PBEsol gives BaAu5 (space group P6/mmm) a volume of 22.4 Å³/atom. Experimentally, it has a volume of 21.23 Å³/atom (diffraction). r²SCAN gives the (101) surface of Mg4SnSb (space group P4/mmm) (15.7 Å film) a mean distance to the nearest neighbour of 2.887 Å, a distance between the film's outermost nuclei of 13.57 Å and a shortest distance between two atoms of 2.778 Å. HSE06 predicts that La3Co2Ge4 (space group C2/m) (remark: doubtful: it includes the strain energy of another functional's geometry) has a formation energy of -0.59 eV/atom. r²SCAN predicts that neutral Mn on the Sb site (Mn_Sb) in inverse Heusler Mn₂CoSb (32 atoms per supercell) (remark: doubtful: the cell may not be fully relaxed) has a density of states within about 0.4 eV of the Fermi level of 0.745 states/eV per atom, a spin polarisation near the Fermi level of -42.63 %, a net spin moment of the cell of 68.64 μB and a largest spin moment on one atom of 3.725 μB. r2SCAN-L predicts that AgSn₂Se₃ (space group Immm, No. 71) has a calculated band gap of 0.00 eV. HSE06+D3(BJ) predicts that SnGeSSe₃ (space group P3m1, No. 156) has a calculated widest gap near the Fermi level of 0.551 eV and a calculated gap between filled and empty levels of 0.551 eV. HSE06 predicts that the neutral Ga vacancy (V_Ga) (site 2 of 2) in Ga₃Al₅As₈ (space group Pmm2, No. 25) (relative to the pure elements, supercell of 64 atoms) (remark: doubtful: it includes the strain energy of another functional's geometry) has a formation energy of 4.76 eV. HSE06 predicts that the (10-10) surface of NaIrS2 (space group P-3m1) (6.3 Å film) has a calculated smallest direct gap of 1.108 eV. PBEsol predicts that a neutral Pt vacancy in Fe3Pt (space group Pm-3n) (32-atom cell, Fe-rich) has a formation energy of 2.90 eV. WC gives a (110) slab of WTiO₄ (~7 Å thick ({100} of the parent tetragonal lattice), outermost O replaced by Se) an ionization potential of 5.28 eV. EV93 predicts that the ZnHfN₂(110) surface (space group I4̄2d, No. 122) (film thickness 9.9 Å) has an electron affinity of 2.37 eV. r²SCAN gives the (010) surface of Ta2NbAsP2 (space group Amm2) (19.9 Å film) a mean distance to the nearest neighbour of 2.528 Å, a distance between the film's outermost nuclei of 18.93 Å and a shortest distance between two atoms of 2.435 Å.